[r2SCAN meta-GGA] Ba3Sc2O5Te [P4/mmm]: calculated band-gap energy = 2.27 eV
[HSE06 with spin-orbit coupling] HgZnSiTe4 [I-4]: calculated band-gap energy = 1.12 eV
[HSE06+D3] Zn2H3(BF4) [Pmn21]: calculated band-gap energy = 5.65 eV
[HSE06 hybrid DFT] Cs2AgScF6 [Fm-3m]: calculated band-gap energy = 5.72 eV
[GW (G0W0 from r2SCAN)] PbSb2O6-type CaSb2O6 [P-31m]: calculated band-gap energy = 5.59 eV; vs experiment: band gap = 5.0 eV (powder, optical)
[r2SCAN meta-GGA] IrBe2Zn [Fm-3m]: calculated band-gap energy = 0.00 eV
[HSE06 with spin-orbit coupling] TlAlS2 [I-4m2]: calculated band-gap energy = 1.89 eV
[HSE06 hybrid DFT] LiAlH4 [I-4]: calculated band-gap energy = 6.40 eV
[r2SCAN+D4] NbO2Br2 [P-1]: calculated band-gap energy = 0.73 eV
[HSE06 hybrid DFT] Li3ScGeO5 [P1]: calculated band-gap energy = 5.79 eV
[DD-r2SCANH] BeV2O6 [C2]: calculated band-gap energy = 5.18 eV
[r2SCAN meta-GGA] CsRbNa2(O2)2 [P-3m1]: calculated band-gap energy = 2.08 eV